* Nb3W4Mo (P4/mmm), -3% uniaxial strain along [110]: DFT-LDA (remark: doubtful) 589 nm refractive index 3.263
* YFeI (P-3m1): PBEsol+DMFT calculated energy band gap 0.00 eV
* CHBr3 (P63), under 8 GPa: HSE06+D3 volume per atom 17.6 A^3/atom
* Ti2Fe2RhCuAl2 (P-4m2): DFT (PBEsol) volume per atom 12.7 A^3/atom
* TiSn3S4Te4 (C2), ε_biax = +1.5% in the (100) plane, all other strains zero: DFT (PBEsol) DOS near E_F (about ±0.4 eV) 0.422 states/eV per atom, E(ε) − E(0) 2.332 meV/atom, mean biaxial stress (tension positive) 0.948 GPa
* TaSe2 (tantalum diselenide) (R-3m): r2SCAN+D3(BJ) lattice constant a 3.481 angstrom, c-axis lattice parameter 19.22 angstrom, calculated density 8.369 g/cm3, average nearest-neighbor distance ⟨d_NN⟩ 2.592 angstrom, minimum first-shell coordination distance d_min of Ta 2.592 angstrom, largest Ta–ligand distance in the first coordination shell 2.592 angstrom [measured: a = 3.428, c = 19.1 Å (3R, phase reported at Ta excess x 0.03-0.25), density 8.593 g/cm³ (CdCl2 type, powder, X-ray density)]
* YRu2Cd3 (P6/mmm), at 5 GPa: r2SCAN meta-GGA lattice constant a 5.382 angstrom, c-axis lattice parameter 4.571 angstrom, calculated density 9.099 g/cm3, average nearest-neighbor distance ⟨d_NN⟩ 2.784 angstrom, minimum first-shell coordination distance d_min of Y 3.107 angstrom, largest Y–ligand distance in the first coordination shell 3.107 angstrom
* Na3TaF8 (sodium octafluorotantalate) (C2/c), ε_biax = +1% in the (100) plane: evGW0@r2SCAN calculated direct gap E_g,dir 10.08 eV
* Pb3SnCd2S6 (P-3m1): r2SCAN meta-GGA volume per atom 24.1 A^3/atom
* CsHgCoH6 (P312), under 3 GPa: DFT (PBEsol) volume per atom 12.4 A^3/atom
* V4Pd (Fmmm), under 12 GPa: DFT (PBEsol) DOS near E_F (about ±0.2 eV) 1.145 states/eV per atom
* Pb5CdSeTe5 (P3m1), using the Pb5ZnSeTe5 cell parameters: TASK electron effective mass 0.19 m₀
* IrCo5Ag2 (Amm2), +1% uniaxial strain parallel to [001]: DFT-LDA net magnetic moment μ 1.15 μ_B/atom
* Cs3RhF6 (C2/m), -2% uniaxial strain parallel to [010]: DFT (PBEsol) (remark: doubtful) directional harmonic mean hole mass ⟨1/m_h*⟩⁻¹ 8.972 m₀
* chalcopyrite-type CuPN2: r2SCAN meta-GGA electron effective mass 0.41 m₀
* LiSc2NbO6 (R3): HSE06 hybrid DFT E_form -3.22 eV per atom
* VTaNbN3 (P3m1): PET-OMat-S (machine-learned potential) elastic constant C44 156.1 GPa, Poisson's ratio (Hill) 0.345, longitudinal wave speed c_L in a polycrystal 6.426 km s⁻¹, transverse acoustic velocity v_T in polycrystalline form 3.122 km s⁻¹, Debye temperature from elastic constants 480.8 K
* Fe3Si2 (R-3m), ε_biax = -2.25% in the (0001) plane, all other strains zero: OFR2 calculated energy band gap 0.00 eV
* CaLa2Nb2O9 (I4/mmm): r2SCAN meta-GGA volume per atom 13.8 A^3/atom
* GeSeTe (P1): rev-vdW-DF2 polycrystalline shear modulus in the Voigt-Reuss-Hill approximation 12.05 GPa, polycrystalline Young's modulus (Hill) 30.93 GPa, Poisson's ratio (Hill) 0.283
* Ba2Pd4As3Sb (P-4m2): HSE12s calculated energy band gap 0.00 eV
* CaAl2S4 (calcium thioaluminate) (I422): DFT (PBEsol) electron effective mass 0.48 m₀
* Lu3AlO6 (Cmc21), +1.2% biaxial strain in the (100) plane: PET-OMAD-S (machine-learned potential) E(ε) − E(0) 2.072 meV/atom, mean biaxial stress (tension positive) 2.241 GPa
* pyrite-type GeN2 (Pa-3): MS2 electron effective mass 0.52 m₀
* BaSrNH (Cm), -2% biaxial strain in the (010) plane: r2SCAN meta-GGA E(ε) − E(0) 4.443 meV/atom, mean biaxial stress (tension positive) -1.542 GPa
* Sc3Hf2TaCo6 (Cmmm): SevenNet-l3i5 (machine-learned potential) polycrystalline shear modulus in the Voigt-Reuss-Hill approximation 33.05 GPa, polycrystalline Young's modulus (Hill) 91.54 GPa, Poisson's ratio (Hill) 0.385, longitudinal wave speed c_L in a polycrystal 4.404 km s⁻¹, transverse acoustic velocity v_T in polycrystalline form 1.906 km s⁻¹, Debye temperature from elastic constants 256.5 K
* KRb5Ag2Br4 (C2/m): DFT (PBEsol) (remark: without LO-TO splitting) highest phonon wavenumber at q = 0 (without LO–TO splitting) 102 cm⁻¹
* ZnSe (zinc selenide) (P63mc), -1.6% uniaxial strain parallel to [11-20]: DFT (PBEsol) volume per atom 22.2 A^3/atom [measured: unstrained ZnSe (F-43m): volume 22.76 Å³/atom (diffraction)]
* AgCuF3 (Pm-3m): MGGAC calculated energy band gap 0.00 eV
* GeSe (germanium selenide) (P63/mmc), ε_biax = +1.2% in the (10-10) plane: DFT (PBEsol) DOS near E_F (about ±0.2 eV) 0.255 states/eV per atom, avg. Fermi velocity v_F 5.153 10⁵ m/s, E(ε) − E(0) 1.842 meV/atom, mean biaxial stress (tension positive) 1.245 GPa
* TiV3Co4Ge4 (Pm): HSE06 hybrid DFT E_form -0.22 eV per atom
* AgAuAl (Amm2): TM (remark: doubtful: it includes the strain energy of another functional's geometry) E_form -0.18 eV per atom